| compound | space group | case | experiment | theory | V/N [Å^3/atom] |
|---|---|---|---|---|---|
| trigonal Te | P3121 | +3% uniaxial strain along [1-100] | unstrained Te (P3221): volume 33.77 Å³/atom (diffraction) | PBE+D3 | 33.5 |
| ordered In$_{0.6}$Al$_{0.4}$P | I$\bar{4}$m2, tetragonal | - | - | GFN1-xTB (tight binding) | 24.4 |